First-principles data

1. Mg2YNbO6 [No. 146]: r²SCAN E_form -3.19 eV atom⁻¹
2. MgHfO3 [Cmcm]: r²SCAN D_calc 7.529 g/cm³, average distance from each atom to its closest neighbor 2.065 Å, length of lattice vector a 3.026 Å, unit cell dimension b 9.707 Å, c-axis length 7.532 Å, average bond length from Mg to its 8 closest atoms 2.352 Å
3. Ba2PbSrO4 [P4/mmm]: SevenNet-l3i5 (machine-learned potential) (remark: doubtful: the cell and its end members may not have kept one structure) E_mix (ref. Ba3SrO4 and Pb3SrO4, both Pm-3m) 4.192 meV atom⁻¹
4. PdHgF6 [R-3]: TASK electron effective mass 2.70 mₑ
5. MoNi2Ru [No. 123]: GGA-PBEsol room-temperature resistivity 22.0 μΩ cm
6. NiCu4 [No. 87]: DFT-LDA volume per atom 10.6 Å³ per atom
7. cristobalite-type GeO2 [No. 92], -0.5% (100) biaxial strain: revM06 calculated minimum direct band gap 7.638 eV; vs measured: unstrained GeO2 (rutile, P42/mnm): band gap = 4.68 eV
8. LuSbI6 [No. 5]: optB88-vdW bulk elastic modulus 12 GPa
9. NaCdP [No. 216]: SCAN+rVV10 electron effective mass 0.05 mₑ
10. WVC2 [No. 38]: PET-OMat-S (machine-learned potential) shear modulus (VRH average) 203.2 GPa, Hill Young's modulus E_H 506.5 GPa, Poisson's ratio (Hill) 0.246, polycrystalline P-wave velocity 7.462 km s⁻¹, transverse acoustic velocity v_T in polycrystalline form 4.330 km s⁻¹, θ_D from elastic constants 665.9 K
11. Cd2STe [Pmn21], at 1.5 GPa: DFT-LDA volume per atom 27.8 Å³ per atom
12. ZnAl4P4S [No. 160]: r²SCAN volume per atom 20.4 Å³ per atom
13. AlBrI2 [No. 8]: DFT-LDA softest optical mode frequency at q = 0 (negative if unstable) 35.70 cm^-1
14. InTiGa2 [No. 123]: DFT-LDA elastic stiffness c44 35.75 GPa
15. InGaP2 [No. 65], under 3 GPa: r²SCAN calculated minimum direct band gap 1.446 eV; vs measured: InGaP2 (alloy, F-43m) at ambient pressure: band gap = 1.9 eV (295 K)
16. Cu2CdSiSTe2Se [No. 8], +3.6% shear, axes [100] and [010]: r²SCAN softest optical mode frequency at q = 0 (negative if unstable) 43.45 cm^-1
17. Ru2O3 [No. 15]: SevenNet-l3i5 (machine-learned potential) (remark: without LO-TO splitting) highest optical phonon frequency at Γ 609 cm^-1
18. Sr4AsBiO [I4mm]: r²SCAN electron effective mass 0.26 mₑ
19. V3Cr2W7 [No. 71]: SevenNet-0 (machine-learned potential) transverse acoustic velocity v_T in polycrystalline form 1.533 km s⁻¹, θ_D from elastic constants 211.9 K
20. SrMgSe2 [No. 166]: DFT-LDA hole eff. mass (directional harmonic avg.) 0.342 mₑ
21. LiGeNO [No. 59]: HSE calculated minimum direct band gap 3.491 eV
22. Sc3LaAl8 [P3m1]: MACE-MPA-0 (machine-learned potential) bulk elastic modulus 84 GPa
23. La2TaNb3Au4 [C222]: GGA-PBEsol E_form -0.14 eV atom⁻¹
24. GaAlSb2 [No. 25]: PET-OMat-S (machine-learned potential) bulk elastic modulus 48 GPa